Computed values

| Crystal | Symmetry | System | Functional | Result | lab value |
|---|---|---|---|---|---|
| orthorhombic LiYAgP2 | Pmmm | - | PET-OMAD-S (machine-learned potential) | enthalpy of formation -0.8 eV per atom | - |
| wurtzite gallium phosphide | - | - | PET-OMat-S+D3(BJ) (machine-learned potential) | volume per atom 20 Å³/atom | GaP (F-43m): volume 20.24 Å³/atom (diffraction) |
| HfSiTe | - | sheet | PET-MAD-S 1.6 (machine-learned potential) | lowest zone-center optical phonon frequency (negative if imaginary) 58.63 cm^-1 | - |
| orthorhombic ordered Ge0.5Si0.5O2 | C222_1 | +2% strain applied along the [001] axis | PET-OMAD-S (machine-learned potential) | total energy per atom referenced to zero strain 0.661 meV/atom; stress along the uniaxial loading direction (positive for tension) 0.754 GPa | - |
| Zn2SnSiO6 | R3 | +2% biaxial strain in the (11-20) plane | DFT (PBEsol) | effective mass of electrons 0.23 m_0 | - |
| Bi2Se2Te | - | two-dimensional crystal, biaxial in-plane strain ε = -1% | DFT (PBE) | total energy per atom referenced to zero strain 1.784 meV/atom; average in-plane stress (tensile positive) -0.783 N/m | - |
| orthorhombic TiTaCo3Al3 | Pmm2 | at 6 GPa | DFT (PBEsol) | volume per atom 13 Å³/atom | - |
| orthorhombic scandium aluminate (ScAlO3) | Imma | - | DFT (PBEsol) | effective mass of electrons 1.62 m_0 | - |
| hexagonal Fe3Cd9Si | P6_3/mmc | - | DFT (PBE) | enthalpy of formation 0.0 eV per atom | - |
| CaCu5-type LaNi5 | P6/mmm | -0.5% biaxial strain in the (0001) plane | CHGNet 0.3.0 (machine-learned potential) | total energy per atom referenced to zero strain 0.423 meV/atom; average in-plane stress (tensile positive) -0.950 GPa | - |
| gallium selenide (GaSe) | - | two-dimensional crystal, biaxial in-plane strain ε = +1.5% | PBEsol+D3 | lowest zone-center optical phonon frequency (negative if imaginary) 54.61 cm^-1 | - |
| tetragonal TiRuO4 | P-42_1m | +1% equibiaxial strain in (100) | DFT (r2SCAN) | c 5.973 Å; calculated density 5.593 g/cm³; mean NN distance 1.933 Å; minimum distance from Ru to its nearest neighbors 1.936 Å; longest Ru bond length in the first coordination shell 2.028 Å; strain component in the direction normal to (100) -1.427 % | - |